| Formula | Symmetry | System | Method | Volume [Å³/atom] | lab value |
|---|---|---|---|---|---|
| GeTi3O8 | Pmmm | - | GGA-PBE | 10.5 | - |
| PX-phase TiPbO3 | - | -1.5% (110) biaxial strain | GGA-PBE | 15.0 | unstrained TiPbO3 (I4/m): volume 14.65 Å³/atom (293 K, diffraction) |
| AgAlO2 | R-3m | - | PET-OMAD-S (machine-learned potential) | 10.4 | AgAlO2 (P63/mmc): volume 11.09 Å³/atom (diffraction) |
| Rb3Sb | Fm-3m | under 2 GPa pressure | PBE+D3 | 37.9 | - |
| LiNbO3 | C2/m | -0.5% uniaxial strain along [010] | r2SCAN+rVV10 | 11.7 | unstrained LiNbO3 (R3c): volume 10.62 Å³/atom (293 K, diffraction) |
| MoCrN2 | Pmm2 | -1% (001) biaxial strain | PET-OMat-S (machine-learned potential) | 9.1 | - |
| ordered InP0.5As0.5 | Pmn21 | - | rev-vdW-DF2 | 28.0 | - |
| ScInO3 | R-3c | - | LDA | 11.9 | - |